Simulation summary

We ran PET-OMat-S+D3(BJ) (machine-learned potential) on I4 S3 Sb4 Se1 in #6 and found that its ΔHf is -0.5 eV per atom.

When a Sn-for-Ga substitution in ordered Ga₀.₄Al₀.₆Sb in #5 (on 1 of 6 sublattice sites) is calculated with PET-OMat-S (machine-learned potential), the substitution energy is 0.6 eV.

When an ultrathin sheet of Mo1 Se1 Te1 in #51 (2 monolayers) is calculated with PBE+D3(BJ), the mean nearest-neighbour distance is 2.591 Å, the z_max − z_min of the atomic positions is 10.36 Å and the average layer spacing d_avg is 6.679 Å.

When an ordered NiGe₀.₅Si₀.₅(100) slab in #31 (film thickness 5.1 Å) is calculated with PBE, the mean nearest-neighbour distance is 2.288 Å, the slab thickness between the outermost nuclei is 3.368 Å and the minimum atomic pair distance r_min is 2.244 Å.

When the (11-20) surface of ZrTiC in R3m (8.0 Å film) is calculated with PW91, the electronic density of states near the Fermi level (within about 0.2 eV) is 0.887 states/eV per atom.

When an As1 Co1 Mn1(100) slab in #129 (film thickness 3.6 Å) is calculated with PBEsol, the vacuum work function is 4.6 eV.

When a Si-for-Al substitution in Al2 Y1 in #227 (on 1 of 16 sublattice sites) is calculated with PET-MAD-S 1.6 (machine-learned potential), the substitution energy is 0.2 eV.

As measured, RuP4 (P-1) has a volume of 15.44 Å³/atom (diffraction). We ran r2SCAN on triclinic RuP₄ and found that its average volume per atom is 16 Å³ per atom.

When the (100) surface of Fe3Ni2 in C2/m (11.6 Å film) is calculated with PBE, the electronic density of states near the Fermi level (within about 0.2 eV) is 1.048 states/eV per atom, the spin polarization around the Fermi energy is -67.85 % and the largest on-site spin moment is 2.705 μB.

We ran r2SCAN on Cl substituting for C in Ti4CN3 in R-3m (1 in 4) and found that its substitution energy is 2.1 eV.

When AuSbTe2 in R3m is calculated with PBE, the electronic density of states near the Fermi level (within about 0.2 eV) is 0.605 states/eV per atom and the Fermi-surface average of vF is 7.922 10⁵ m/s.

We ran MACE-MPA-0 (machine-learned potential) on a neutral I vacancy in rock-salt RbI in Fm-3m (32-atom cell, I-rich) and found that its formation enthalpy is 3.0 eV.

When HfZrSi2SeS in Imm2 is calculated with r2SCAN, the excess enthalpy over a mechanical mixture of P4mm Zr₂Si₂SeS and P4mm Hf₂Si₂SeS is 0.322 meV/atom.

We ran HSE06@PBE on an ordered Ga₀.₅Al₀.₅As(100) slab in #31 (film thickness 12.2 Å) and found that its electron affinity (EA) is 3.9 eV.

We ran PBEsol on a (111)-oriented slab of Ag3 Zn1 (≈9 Å thick, Ag → Sn substitution at the outermost Ag sites) and found that its vacuum work function is 3.7 eV.

We ran r2SCAN on Cl1 Cs2 I5 Sn1 in #107 and found that its average volume per atom is 44 Å³ per atom.

We ran HSE06@PBE on an ultrathin sheet of ordered BiBr₁.₅I₁.₅ (remark: doubtful) and found that its electron affinity (EA) is 3.9 eV.

When an ultrathin sheet of O1 Pb1 in #31 (4 monolayers) is calculated with r2SCAN+rVV10, the ionization energy is 4.8 eV.

We ran MACE-MPA-0+D3(BJ) (machine-learned potential) on a Ga1 Li1 S2(100) slab in #31 (film thickness 9.5 Å) and found that its surface energy is 0.5 J m-2.

When an Al-for-Pt substitution (site 2 of 3) in Pt3 Se5 Te1 in #156 (on 1 of 12 sublattice sites) is calculated with PET-MAD-S 1.6 (machine-learned potential) (remark: doubtful: it includes the strain energy of another functional's geometry), the substitution energy is -1.0 eV.

When ordered CdS₀.₅Se₀.₅ in #156 is calculated with PBE, the theoretical smallest valence-to-conduction band gap at the same k-point is 0.684 eV.

When a (10-10)-oriented slab of As2 Mn1 Nb1 (≈9 Å thick, As → Bi substitution at the outermost As sites) is calculated with PBE, the electronic density of states near the Fermi level (within about 0.2 eV) is 0.758 states/eV per atom, the spin polarization around the Fermi energy is -35.61 % and the largest on-site spin moment is 3.386 μB.

We ran PBE on a Sb-for-Se substitution in Pb1 S1 Se1 Sn1 in #25 (on 1 of 8 sublattice sites) (remark: doubtful) and found that its substitution energy is 1.4 eV.

We ran PBE on a neutral Si-on-Pt antisite defect (next to 2 Ge and 4 Si) in ordered PtGe₀.₅Si₀.₅ in #51 (supercell size: 32 atoms, reference: pure elements) (remark: doubtful: it includes the strain energy of another functional's geometry) and found that its formation enthalpy is 3.6 eV.

When Bi1 Sb1 Se1 Te2 in #10 is calculated with PBE+D3(BJ), the average volume per atom is 31 Å³ per atom.

When a neutral missing O atom (5-fold site) in Ba2 Cu1 Hg1 O4 in #123 (supercell size: 32 atoms, reference: pure elements) is calculated with LDA, the formation enthalpy is 2.6 eV.

We ran PBEsol on ZrSi2N4 in Fd-3m and found that its mass density is 4.833 g/cc, its mean nearest-neighbour distance is 1.943 Å, its lattice parameter a is 8.239 Å and its mean separation ⟨d⟩ between zirconium and its 4 closest neighbors is 2.027 Å.

When V substituting for W (next to 3 S and 3 Se) in Nb2W2S5Se3 in P3m1 (25% V) is calculated with HSE06, the total magnetic moment per cell is 2.914 μB and the largest on-site spin moment is 1.102 μB.

When a neutral W-on-Mo antisite defect in ordered W₀.₈₇₅Mo₀.₁₂₅ in #115 (calculated in a cell of 32 atoms) is calculated with rSCAN, the electronic density of states near the Fermi level (within about 0.4 eV) is 0.399 states/eV per atom.

When the (11-20) surface of BeGeAs2 in R3m (7.6 Å film) is calculated with r2SCAN, the electron affinity (EA) is 4.8 eV.

Measurements on Cu (Fm-3m) find a mean surface energy of 1.67 J/m² (near melting point). We ran MACE-MPA-0 (machine-learned potential) on the (110) surface of Cu in Fm-3m (7.6 Å film) and found that its surface energy is 1.5 J m-2.

When S substituting for Cl in K2PdCl6 in Fm-3m (4.17% S) is calculated with AM05, the total magnetic moment per cell is 1 μB and the largest on-site spin moment is 0.845 μB.